First-principles data

V₄MoGe₃ (vanadium molybdenum germanide) (No. 140) / DFT-HSE06 / volume: 14 Å³ per atom
C12H10Cl2ZnN2O4 (P-1) / rVV10 (remark: without LO-TO splitting) / highest zone-center phonon: 3129 cm⁻¹
paramontroseite VO2 (Pnma), -1.6% biaxial strain in the (010) plane / MACE-MPA-0 (machine-learned potential) (remark: doubtful: it relaxed to a cell whose proportions differ from the given one's by over 8%) / volume: 11 Å³ per atom; vs measured: unstrained VO2 (Pnma): volume 11.21 Å³/atom (diffraction)
Ni₂AuZn intermetallic (No. 139), -0.75% (001) biaxial strain / r2SCAN-L / computed band gap: 0.0 eV
Ag4Sn (C2/m) / DFT-r2SCAN / volume: 18 Å³ per atom
MnFe₂Ge₃ (manganese iron germanide) (No. 65) / DFT-PBEsol / bulk modulus: 164 GPa
Sc6In2BN (P4/mmm) / DFT-PBEsol / volume: 19 Å³ per atom
VMnCoPd intermetallic (No. 47) / DFT (LDA) (remark: doubtful) / magnetic moment: 0.3 μB per atom
ZrTaNi₂Ge₄ (zirconium tantalum nickel germanide) (No. 99) / DFT (LDA) / density of states within about 0.2 eV of the Fermi level: 0.764 states/eV per atom
B7NP6 (I-4m2) / DFT-r2SCAN / computed band gap: 0.8 eV
C7H5NS5 (P-1) / M06-SX (remark: doubtful: the cells may differ in a second way, such as a distortion that only some of them made, so their differences needn't come from the stated change) / computed smallest direct gap: 2.227 eV
CsTlIn2ICl3 (Pm), on the lattice of RbTlIn2ICl3 / DFT-HSE06 / computed band gap: 2.8 eV
Ta₄Pd₄AgAu₃ intermetallic (No. 5) / DFT-PBEsol / mean distance from the Ta site to its 12 nearest neighbours: 2.823 Å
Mn₃ZnC₂ (manganese zinc carbide) (No. 194), ferromagnetic order / rMS-RPBEl (remark: doubtful: it includes the strain energy of another functional's geometry) / formation energy: 0.0 eV per atom
C₃H₉ClSi (No. 11), under biaxial strain of +3% in the (100) plane, other dimensions fixed / SG4 / electron effective mass: 0.57 electron masses
HoSeH (P-6m2) / PET-OMat-S (machine-learned potential) (remark: not the ground state) / formation energy: -1.4 eV per atom
CsPbH (cesium lead hydride) (No. 11), cell parameters taken from CsSnH / LMBJ / computed smallest direct gap: 1.016 eV
RuAgCu₂ intermetallic (No. 10), +1.2% (001) biaxial strain / OFR2 / density of states within about 0.2 eV of the Fermi level: 0.476 states/eV per atom / mean Fermi velocity: 4.755 10⁵ m/s / energy relative to the unstrained cell: 4.542 meV/atom / mean in-plane stress, positive in tension: 4.323 GPa
K₂PtI₆ (potassium platinum iodide) (No. 128) / CHGNet 0.3.0+D3(BJ) (machine-learned potential) / volume: 36 Å³ per atom; vs measured: volume 37.90 Å³/atom (diffraction)
YFeIn intermetallic (No. 12) / DFT-PBEsol / density of states within about 0.2 eV of the Fermi level: 0.750 states/eV per atom / spin polarisation near the Fermi level: 23.68 % / largest spin moment on one atom: 0.606 μB
Ba₂SnTiO₆ (barium tin titanium oxide) (No. 225) / DFT-HSE06 / computed band gap: 4.6 eV
GaO₃Sb (No. 221) / DFT-r2SCAN / electron effective mass: 0.18 electron masses
Re₅S₂Se₄Te₄ (No. 156) / BEEF-vdW / density of states within about 0.4 eV of the Fermi level: 0.731 states/eV per atom
HfWN₂ (hafnium tungsten nitride) (No. 174), +1.6% (101̄0) biaxial strain / DFT (LDA) / volume: 11 Å³ per atom